DFT results

## InGaAl2Sb4 (indium gallium aluminum antimonide) (P1), Cm order with 46% unlike pairs
r2SCAN meta-GGA results
cell volume per atom: 31 Å^3/atom

## MnNi2Si (P42/mmc)
PET-OMat-S (machine-learned potential) results
remark: not the ground state
highest zone-center phonon frequency of the computed cell: 391.8 1/cm
total energy with respect to the Fm-3m-ordered phase: 86.84 meV per atom

## GeSi<sub>3</sub>O<sub>8</sub> (P2/m, No. 10), -1.6% uniaxial strain along [100]
DFT (PBEsol) results
a-axis lattice constant: 4.179 Å
b-axis length: 2.740 Å
unit-cell edge length c: 8.579 Å
D<sub>calc</sub>: 4.816 g/cm3
nearest-neighbor distance averaged over all atoms: 1.791 Å
shortest Ge–X distance (X in the first shell): 1.843 Å

## Zr<sub>3</sub>Te<sub>2</sub>S (R32, No. 155), +1.6% biaxial strain in the (0001) plane, other dimensions held
DFT (PBE) results
remark: without LO-TO splitting
highest phonon wavenumber at q = 0 (without LO–TO splitting): 237 1/cm

## GaScO<sub>3</sub> (gallium scandium oxide) (Cm, No. 8), +1.8% shear strain between [001] and [010]
DFT (PBEsol) results
theoretical band gap: 2.8 eV

## GaAl3O6 (R3), +1.5% biaxial strain in the (0001) plane
MACE-MPA-0 (machine-learned potential) results
lowest Γ-point phonon frequency excluding acoustic modes (imaginary reported as negative): 203.3 1/cm

## CoCl<sub>2</sub> (cobalt chloride), 2D sheet
DFT (PBE) results
a-axis lattice constant: 3.551 Å
nearest-neighbor distance averaged over all atoms: 2.441 Å
vertical distance between the top and bottom atoms: 2.649 Å
shortest Cl–X distance (X in the first shell): 2.441 Å
maximum distance from Cl to its first-shell neighbors: 2.441 Å

## open-framework Si (Si24) (Cmcm, No. 63), -1.5% biaxial strain in the (001) plane
HSE06 hybrid DFT results
theoretical min. direct gap: 1.121 eV
experiment: unstrained Si (Cmcm): smallest direct gap = 1.39 eV (powder, optical absorption edge)

## A-type Y<sub>2</sub>O<sub>3</sub>
DFT (PBE) results
cell volume per atom: 14 Å^3/atom
experiment: Y2O3 (Ia-3): volume = 14.87 Å³/atom (diffraction)

## NaCl-type AgCl
PBE+D3 results
B<sub>0</sub>: 50 GPa
experiment: bulk modulus = 44.1 GPa

## Sn<sub>11</sub>Si (tin silicide) (Cm, No. 8)
DFT (PBEsol) results
remark: doubtful: it includes the strain energy of another functional's geometry
heat of formation: 0.0 eV atom⁻¹

## ZrSnS<sub>4</sub> (zirconium tin sulfide) (P-3m1, No. 164)
rVV10 results
remark: without LO-TO splitting
highest phonon wavenumber at q = 0 (without LO–TO splitting): 334 1/cm

## PbZnZr<sub>2</sub>O<sub>6</sub> (lead zinc zirconium oxide) (P4/mmm, No. 123)
DFT (PBEsol) results
D<sub>calc</sub>: 6.601 g/cm3
nearest-neighbor distance averaged over all atoms: 2.223 Å
a-axis lattice constant: 5.811 Å
unit-cell edge length c: 4.105 Å
⟨d<sub>NN</sub>⟩ (Zn site, 12-fold coordination): 2.897 Å

## 1T-ZrSe<sub>2</sub>, on the lattice of SnSe2
HSE06 hybrid DFT results
theoretical min. direct gap: 1.553 eV
experiment: unstrained ZrSe2 (P-3m1): smallest direct gap = 1.61 eV

## Ge6STe5 (P1), +1.5% biaxial strain in the (001) plane
HSE06@PBE results
theoretical band gap: 0.7 eV

## AgNSe2 (Imm2)
PBE+D3(BJ) results
heat of formation: 0.6 eV atom⁻¹

## chalcopyrite BeSiN<sub>2</sub>, -1.2% uniaxial strain along [001]
DFT (PBE) results
remark: without LO-TO splitting
highest phonon wavenumber at q = 0 (without LO–TO splitting): 872 1/cm

## WReS<sub>2</sub>Se<sub>2</sub> (R3m, No. 160)
optB88-vdW results
N(E) within ~0.2 eV of E<sub>F</sub>: 0.632 states/eV per atom

## AlIn<sub>3</sub>As<sub>4</sub> (aluminum indium arsenide) (P-43m, No. 215)
WC results
cell volume per atom: 27 Å^3/atom

## Sr<sub>2</sub>HfMnO<sub>6</sub> (strontium hafnium manganese oxide) (P4/mmm, No. 123)
DFT (PBE) results
remark: not the ground state
net magnetization: 0.3 μB per atom

## Sb (Pm-3m)
DFT (PBE) results
N(E) within ~0.4 eV of E<sub>F</sub>: 0.486 states/eV per atom

## ThGeSe (I4/mmm, No. 139), +2.4% uniaxial strain along [100]
DFT (PBEsol) results
cell volume per atom: 24 Å^3/atom

## SnSi<sub>3</sub> (tin silicide) (P3m1, No. 156)
DFT-LDA results
lowest Γ-point phonon frequency excluding acoustic modes (imaginary reported as negative): 65.52 1/cm

## α-NaS
DFT (PBE) results
cell volume per atom: 23 Å^3/atom
experiment: NaS (R-3m): volume = 26.23 Å³/atom (diffraction)